revTPSS run on FHHfTe (Pmmm) finished: electronic density of states near the Fermi level (within about 0.4 eV) = 0.171 states/eV per atom
DFT-PBE run on Fe2O6PbZr (R3) finished: unit cell dimension a = 5.456 Å, cell parameter along the c axis = 14.30 Å
DFT-PBEsol run on Al2CO (R3m), (11-20) surface, 9.7 Å film finished: average nearest-neighbour interatomic distance = 1.876 Å, slab thickness between the outermost nuclei = 8.474 Å, minimum interatomic distance = 1.808 Å
PBE+D3(BJ) run on Al2SeTe (R3m), neutral Al vacancy (next to 1 Al and 3 Te), 28-atom cell, from the pure elements (remark: doubtful) finished: ΔEf = 1.81 eV
DFT (r2SCAN) run on Ba4KOSb3 (I4/mcm) finished: unit cell dimension a = 8.905 Å, cell parameter along the c axis = 16.68 Å [observed: a = 8.824, c = 16.594 Å]
PET-OMat-S (machine-learned potential) run on β-N4Si3 (P63/m), neutral N vacancy (site 1 of 2), 28-atom cell, N-rich finished: ΔEf = 4.93 eV
r2SCAN+D3(BJ) run on PdSe5Ta2 (Cmcm) finished: electronic density of states near the Fermi level (within about 0.4 eV) = 0.182 states/eV per atom
DFT-PBEsol run on AsGa3In4P6 (Cm), substitutional Pb on the In site (site 3 of 4), 12.5% Pb finished: unit cell dimension a = 17.71 Å, b = 4.047 Å, cell parameter along the c axis = 9.996 Å, average distance from the dopant site to its 4 nearest neighbors = 2.679 Å, volume change per atom = 1.683 %
WC run on CHfN2Zr2(010) (Immm), 6.9 Å film finished: electronic density of states near the Fermi level (within about 0.2 eV) = 0.231 states/eV per atom
hybrid DFT (HSE06) run on HfO6SnSr2(100) (I4/m), 11.3 Å film finished: VBM depth below vacuum = 7.05 eV
PW91 run on low quartz (O2Si), (0001) surface plane, 9.1 Å film (remark: doubtful: it includes the strain energy of another functional's geometry) finished: surface energy σ = 2.25 J m⁻² [observed: O2Si (quartz, P3121): mean surface energy = 0.78 J/m² (powder)]
rSCAN run on tetragonal GeO2(001), 4.4 Å film (remark: doubtful: it includes the strain energy of another functional's geometry) finished: surface energy σ = 2.67 J m⁻²
DFT (r2SCAN) run on AsIn3Sb2(100) (I-4m2), 4.5 Å film finished: VBM depth below vacuum = 5.00 eV
DFT-PBEsol run on CrSb2Ti(10-10) (P-3m1), 10.5 Å film finished: magnetic moment per atom = 0.66 μ_B/atom
PET-OMAD-S (machine-learned potential) run on As2CdSrZn(11-20) (P3m1), 8.6 Å film finished: surface energy σ = 0.61 J m⁻²
DFT (r2SCAN) run on PdAu, (11-20) film, about 7 Å thick ({110} on the underlying cubic axes) finished: WF = 4.89 eV
MACE-MPA-0 (machine-learned potential) run on Ge2N4Si (R3m), neutral N vacancy (site 3 of 4), 28-atom cell, from the pure elements finished: ΔEf = 2.28 eV
RPBE run on HfN(10-10) (P63/mmc), 5.4 Å film finished: WF = 3.67 eV [observed: HfN (Fm-3m): work function = 3.7 eV]
HSE06@PBE run on O4SiSn(100) (P-421m), 4.5 Å film finished: EA = 4.99 eV
DFT-PBE run on ReW, (010)-oriented slab, about 9 Å thick ({110} on the underlying cubic axes) finished: electronic density of states near the Fermi level (within about 0.2 eV) = 1.092 states/eV per atom
DFT-PBEsol run on LiMgPdSn-type AlCoFeV(110), 4.0 Å film finished: electronic density of states near the Fermi level (within about 0.2 eV) = 0.903 states/eV per atom, largest single-site spin moment (m_max) = 0.002 μ_B
DFT-PBE run on LiAg3Cl4 (C2/m) (remark: without LO-TO splitting) finished: highest optical phonon frequency at Γ = 205 cm-1
DFT-PBEsol run on MgO, neutral Mg vacancy, 32-atom cell finished: average nearest-neighbor outward relaxation at the defect site = 0.099 Å, largest displacement of a host atom = 0.099 Å
rev-vdW-DF2 run on Hf2SnS6 (C2/m), sheet, 2 layers finished: calculated direct gap Eg,dir = 1.457 eV
DFT-PBEsol run on TiNbCo3Al3 (R-3m), Mn substituting for Co, 1 in 12 finished: ΔE_sub = 0.34 eV
DFT (r2SCAN) run on CoFe2O4 (Fd-3m) finished: magnetic moment per atom = 1.31 μ_B/atom [observed: saturation moment per atom = 0.529 μB (inverse spinel, extrapolated to 0 K)]
DFT-PBEsol run on AlGaN3Y (Cm) finished: calculated band gap = 1.77 eV
DFT (LDA) run on LiS3Se2Y3 (P-62m) finished: volume = 32.7 Å³/atom
DFT-PBE run on Se7TaTeV (P1) finished: crystal density = 6.494 g/cm3, average nearest-neighbour interatomic distance = 2.628 Å, unit cell dimension a = 5.930 Å, b = 6.080 Å, cell parameter along the c axis = 6.471 Å, Te–neighbour distance averaged over the 5 closest atoms = 2.894 Å
DFT (LDA) run on Ni3Sn4 (C2/m), (001) surface, 5.1 Å film (remark: doubtful: it includes the strain energy of another functional's geometry) finished: surface energy σ = 1.07 J m⁻²
DFT-PBE run on tetragonal O3PbTi, substitutional Ag on the Pb site, 25% Ag (remark: doubtful) finished: average distance from the dopant site to its 4 nearest neighbors = 2.591 Å
DFT (r2SCAN) run on Ta5NbN6 (P-62m) finished: electronic density of states near the Fermi level (within about 0.4 eV) = 0.092 states/eV per atom